DFT results

Mo3N4W (C2/m), +2.4% biaxial strain in the (100) plane by DFT (r2SCAN) -> lattice parameter along the a axis 12.30 Å, lattice constant b 2.921 Å, unit cell dimension c 5.069 Å, mass per unit volume 10.54 g/cm^3, average nearest-neighbor distance 2.171 Å, shortest center-to-vertex distance in the Mo coordination polyhedron 2.154 Å
O6RuSr2Zr (I4/m) by MACE-MPA-0 (machine-learned potential) (remark: without LO-TO splitting) -> ω_max(Γ) 720 1/cm
Pt6SnZn (P4/mmm), +2.4% uniaxial strain along [001] by DFT (PBE) -> lattice parameter along the a axis 5.600 Å, unit cell dimension c 4.093 Å, mass per unit volume 17.52 g/cm^3, average nearest-neighbor distance 2.775 Å, shortest center-to-vertex distance in the Sn coordination polyhedron 2.800 Å, longest Sn–X distance (X = first-shell neighbor) 2.872 Å
CdO8W2Zn (P2), -1.2% uniaxial strain along [100] by DFT (PBE) (remark: doubtful) -> harmonic average of the effective mass of holes over crystal directions 1.622 mₑ
ZrMoS5 (I4mm) by DFT (PBEsol) -> mean density of states in a window of roughly ±0.2 eV centred on E_F 0.516 states/eV per atom
Ni (nickel) (Fm-3m), spins alternating (111) planes by DFT (PBE) (remark: doubtful: the average over energy may be far from the value at the Fermi level itself, and can even change the other way) -> mean density of states in a window of roughly ±0.4 eV centred on E_F 2.096 states/eV per atom
BaFe2O6Zr (P4/mmm) by PW91 -> calculated band gap 0.00 eV
Bi2FeO6Ru (R3), -1% biaxial strain in the (0001) plane by PET-OMat-S (machine-learned potential) -> total energy per atom referenced to zero strain 1.799 meV atom⁻¹, avg. in-plane stress (+ = tension) -2.150 GPa
O2RuS2Sr2 (Imm2) by vdW-DF-C09 -> mean density of states in a window of roughly ±0.2 eV centred on E_F 0.444 states/eV per atom
Mg2SiO4 (P-3m1), +1% uniaxial strain along [0001] by rigid-ion Morse (force field) (remark: without LO-TO splitting) -> ω_max(Γ) 886 1/cm; vs measured: unstrained Mg2SiO4 (spinel, Fd-3m): highest zone-centre phonon 837 cm⁻¹ (powder, micro-Raman)
BaBiBrS2 (I4mm) by PBE+D3(BJ) -> formation energy -1.26 eV atom⁻¹
SSeZn2 (P3m1), +0.8% biaxial strain in the (0001) plane by hybrid DFT (HSE06) -> calculated band gap 2.64 eV
MoRuV2 (Fm-3m) by LDA (VWN)+SOC -> mean density of states in a window of roughly ±0.2 eV centred on E_F 0.556 states/eV per atom
AlGaSb2 (P3m1) by DFT (PBEsol) -> V/N 29.0 Å3/atom
AsNa6O8Sb (P23) by DFT (PBEsol) -> formation energy -1.59 eV atom⁻¹
Al2CoNb (P4/mmm), +2.25% shear strain between [110] and [001] by DFT (PBEsol) -> mean density of states in a window of roughly ±0.2 eV centred on E_F 0.780 states/eV per atom, average electron speed at the Fermi level 3.458 10⁵ m/s, degree of spin polarisation around E_F -18.64 %, maximum site-projected spin moment 0.417 μ_B, total energy per atom referenced to zero strain 2.787 meV atom⁻¹, shear stress σ_s 2.807 GPa
CNZr2 (P3m1) by DFT (r2SCAN) -> mean density of states in a window of roughly ±0.4 eV centred on E_F 0.238 states/eV per atom, energy relative to the P-3m1 ordering -19.17 meV atom⁻¹
BaBiFeO6Pb (F-43m), spins alternating (111) planes by DFT (PBEsol) (remark: doubtful: the cells may differ in a second way, such as a distortion that only some of them made, so their differences needn't come from the stated change) -> energy difference E − E(FM start) -250.4 meV per Fe atom
AlGaN2 (R-3m), -1% biaxial strain in the (0001) plane by DFT (PBEsol) -> total energy per atom referenced to zero strain 3.762 meV atom⁻¹, avg. in-plane stress (+ = tension) -6.745 GPa
Ge2O12SiSn3 (P2) by MACE-MPA-0 (machine-learned potential) -> formation energy -1.82 eV atom⁻¹
TaIr2Ag (Fm-3m) by DFT (PBE) -> average electron speed at the Fermi level 4.252 10⁵ m/s
rhombohedral tungsten disulphide, -3.6% biaxial strain in the (0001) plane by MS2 -> harmonic average of the effective mass of holes over crystal directions 0.817 mₑ; vs measured: WS2 (single layer, P63/mmc): hole mass 0.4 m_e (monolayer, film, 110 K, ARPES)
Sc7InN8 (C2/m), +1% biaxial strain in the (010) plane by WC -> calculated E_g^dir 0.397 eV
Al2AsP (P-4m2) by DFT (PBE) -> softest optical mode frequency at q = 0 (negative if unstable) 120.7 1/cm, ⟨ε_∞⟩ 8.794, long-wavelength index of refraction (isotropic average) 2.965
Bi2Te2S (R-3m), -0.8% biaxial strain in the (0001) plane by CHGNet 0.3.0+D3(BJ) (machine-learned potential) -> V/N 30.3 Å3/atom; vs measured: unstrained Bi2Te2S (R-3m): volume 32.48 Å³/atom (diffraction)
erniggliite (As2S6SnTl2), +2.4% biaxial strain in the (0001) plane by DFT-LDA (remark: doubtful) -> harmonic average of the effective mass of holes over crystal directions 0.723 mₑ
Br2Cl3Rb5 (Immm) by DFT (PBEsol) (remark: doubtful) -> harmonic average of the effective mass of holes over crystal directions 1.886 mₑ
face-centered cubic platinum by DFT (PBE) -> mean density of states in a window of roughly ±0.2 eV centred on E_F 1.788 states/eV per atom, average electron speed at the Fermi level 4.332 10⁵ m/s, Voigt–Reuss–Hill shear modulus 63.37 GPa, VRH Young's modulus 175.4 GPa, second-order elastic constant C11 316.0 GPa, second-order elastic constant C12 219.6 GPa; vs measured: shear modulus 64.2 GPa (pure, drawn), Young's modulus 168 GPa (293 K), C11 347 GPa (fcc), C12 251 GPa (fcc)
OSYb2 (P4/mmm), -1% biaxial strain in the (001) plane by MACE-MPA-0+D3(BJ) (machine-learned potential) -> V/N 17.1 Å3/atom
HfO8Ti2Zr (C222) by PW91 -> calculated band gap 2.23 eV
WTi3Se5Te3 (P3m1) by DFT (r2SCAN) -> mean density of states in a window of roughly ±0.4 eV centred on E_F 0.448 states/eV per atom
SnGe2O6 (C222), on the lattice of SnSi2O6 by LAK -> calculated band gap 3.51 eV